Simulation summary

Formula & Symmetry & Case & Theory & Calculated E$_{g}$ (direct) [eV] & observed \\
\hline
WTe2 & - & sheet, +1% biaxial strain in its plane & HSEsol & 1.516 & - \\
Sc2O3 & R-3c & at 2 GPa & HSE06 & 6.253 & Sc2O3 (cubic, Ia-3) at ambient pressure: band gap 6.0 eV \\
GaTe & R3m & - & HSE06 & 1.090 & GaTe (P63/mmc): smallest direct gap 1.45 eV (film, optical transmission) \\
MgTe & F-43m & - & r2SCAN & 3.099 & band gap 3.5 eV (quoted in the Experimental column of Table 1) \\
TiAsCl & P3m1, No. 156 & (0001)-plane biaxial strain: +1% & LDA & 0.866 & - \\
ordered Cd$_{0.5}$Zn$_{0.5}$MoO$_{4}$ & P2, No. 3 & (100)-plane biaxial strain: +0.8% & PBE & 2.287 & - \\
WMoTe4 & Cm & at 3 GPa & LDA & 0.902 & - \\
K2NaCl3 & I4/mmm & -3% biaxial strain in the (001) plane, other dimensions held & PBE & 5.070 & - \\
cubic strontium dichloride & - & - & HSE06 & 6.786 & band gap 7.5 eV \\
Cd$_{3}$S$_{2}$Se & Cm, No. 8 & - & vdW-DF2 & 0.483 & - \\
zirconium orthogermanate (ZrGeO$_{4}$) & I$\bar{4}$m2, No. 119 & external pressure of 8 GPa & HSE06@PBE & 5.493 & - \\
rock-salt AgCl & Fm-3m & +0.8% biaxial strain in the (111) plane & GW (G0W0@PBE) & 4.743 & unstrained AgCl (Fm-3m): smallest direct gap 5.15 eV (single crystal, direct transition at zone centre) \\